B1 sodium chloride was studied in revPBE, where its cell volume per atom equals 25 Å3/atom. In experiments on it, the volume is 21.99 Å³/atom (293 K, diffraction).

As1 Ga2 In2 N3 (Pm) (+1.5% strain applied along the [100] axis) was studied in PET-OMAD-S (machine-learned potential), where its cell volume per atom equals 16 Å3/atom.

B2 W0.5Mo0.5 was studied in PBE, where its cell volume per atom equals 16 Å3/atom.

Within SevenNet-0+D3(BJ) (machine-learned potential), Ag1 O1 Rb1 (I4/mmm) is found to have a cell volume per atom of 24 Å3/atom. Experimentally, Ag1 O1 Rb1 (I4/mmm) has a volume of 23.74 Å³/atom (diffraction).